Simulation summary

With rev-vdW-DF2, we obtain for hexagonal molybdenum ditelluride (+1.5% biaxial strain in the (0001) plane) a lowest optical phonon at the zone centre (negative if imaginary) of 25.64 cm⁻¹.
In experiments on H2FeO2 (Cmcm), the volume is 7.45 Å³/atom (diffraction). With rVV10, we obtain for amakinite (H₂FeO₂) a volume of 8.3 Å³ per atom.
Calculations on InLiO (indium lithium oxide) (space group Pma2, No. 28) with optB88-vdW yield a volume of 16.5 Å³ per atom.
With PBE, we obtain for Pd₃Ni₃Mn₂N₂ (palladium nickel manganese nitride) (space group P4mm, No. 99) a volume of 12.7 Å³ per atom.
With PBEsol, we obtain for Al₂AsN (space group Cm, No. 8) a volume of 15.6 Å³ per atom.
Calculations on the W-Mn-Al compound WMn₂Al (space group Fm3̄m, No. 225) with PBEsol yield a volume of 12.4 Å³ per atom.
Calculations on FeAuB₈ (iron gold boride) (space group C2/m, No. 12) with PET-OMat-S (machine-learned potential) (remark: without LO-TO splitting) yield a top optical phonon of 1077 cm⁻¹.
With PBEsol, we obtain for the Ni-Au-Sn compound Ni₂AuSn (space group Cmcm, No. 63) (-2.4% biaxial strain in the (001) plane) (remark: doubtful) an energy relative to the unstrained cell of 13.57 meV/atom.
With PBEsol, we obtain for KScTi2O6 (space group Amm2) a hole mass (harmonic mean over directions) of 1.596 m_e.
With MACE-MPA-0 (machine-learned potential), we obtain for BaPbZr2O6 (space group Cmcm) (remark: without LO-TO splitting) a top optical phonon of 734 cm⁻¹.
Calculations on Mg₂Hg₃S₄Se (space group R3m, No. 160) with PBE0 yield a computed band gap of 1.86 eV.
With PBEsol, we obtain for PdNiGeSi (space group P2₁/m, No. 11) a density of states within about 0.2 eV of the Fermi level of 0.368 states/eV per atom.
With PBEsol+SOC, we obtain for the Ru-Pt compound Ru₅Pt₃ (space group P6̄m2, No. 187) a density of states within about 0.2 eV of the Fermi level of 1.108 states/eV per atom.
With PBE, we obtain for half-Heusler HfPtSn (on the lattice of TiPtSn) a computed smallest direct gap of 1.924 eV.
With r²SCAN, we obtain for ZrTiNiSi₃ (zirconium titanium nickel silicide) (space group Amm2, No. 38) a density of states within about 0.2 eV of the Fermi level of 0.685 states/eV per atom.
Calculations on lanthanum hexaboride (space group Pm3̄m, No. 221) (at 4 GPa) with LDA yield a lowest optical phonon at the zone centre (negative if imaginary) of 198.9 cm⁻¹.
Calculations on the Y-Hf-Co-Ni compound YHfCoNi (space group Pmc2₁, No. 26) with SevenNet-0 (machine-learned potential) yield a bulk modulus of 111 GPa.
With PET-MAD-S 1.6 (machine-learned potential), we obtain for TiNbN₂ (titanium niobium nitride) (space group P4/mmm, No. 123) a volume of 10.2 Å³ per atom.
With PBE, we obtain for Ba₃SrZr₂O₈ (barium strontium zirconium oxide) (space group Amm2, No. 38) (+1.5% uniaxial strain along [001]) (remark: doubtful) a hole mass (harmonic mean over directions) of 1.476 m_e.
Calculations on Hf₃SiO₈ (space group C2/m, No. 12) with HSE06@PBE yield a computed band gap of 4.52 eV.
With PBE, we obtain for rocksalt boron phosphide (remark: doubtful: it includes the strain energy of another functional's geometry) an energy relative to the zinc blende structure of 1064 meV/atom.
With PBEsol, we obtain for a 2D sheet of WMoTe₄ (tungsten molybdenum telluride) (-2% uniaxial strain along a shortest lattice vector) a lattice constant a of 3.354 Å, a lattice constant b of 6.312 Å, a mean distance to the nearest neighbour of 2.719 Å, a height between the outermost atoms of 4.146 Å, a shortest distance from W to its first shell of neighbours of 2.682 Å and a longest distance from W to its first shell of neighbours of 2.841 Å.
Calculations on lanthanum scandate (space group P3m1, No. 156) (at 3 GPa) with PBEsol (remark: without LO-TO splitting) yield a top optical phonon of 583 cm⁻¹.
Calculations on Pb3S2Se (space group I4/mmm) with WC yield a hole mass (harmonic mean over directions) of 0.134 m_e.